Computed values

formula	symmetry	case	theory	calculated E_gap [eV]	measured
orthorhombic NbW	Cmme	-	HSE06	0.00	-
AuGaI4	I-4	-	evGW0@r2SCAN	3.63	-
L12 Fe3Pt	Pm-3m	+3% (111) biaxial strain	r2SCAN+SOC	0.00	-
tetragonal Ag2BeSnTe4	I-42m	-	MS0	0.00	-
monoclinic Ga2Te5	C2/m	-	DD-r2SCANH	0.85	Ga2Te5 (I4/m): smallest direct gap = 1.36 eV (film, optical absorption corrected for scattering)
rhombohedral SrZn3	R-3m	-	BEEF-vdW	0.00	-
CaYIrRh3	R3m	-	LAK	0.00	-
hexagonal CoN2Si	P63/mmc	lattice fixed to that of CoCN2	HSE06	0.00	-
Sc3HfSn2N2	P3m1	-	optB88-vdW	0.00	-
hexagonal NiPTi	P63/mmc	-	PBEsol	0.00	-
Pt2Mo-type VNi2	Immm	+3% uniaxial strain along [001], other dimensions held	HSE06	0.00	-
trigonal BeS2SeZn2	P3m1	-	GW (G0W0@HSE06)	3.73	-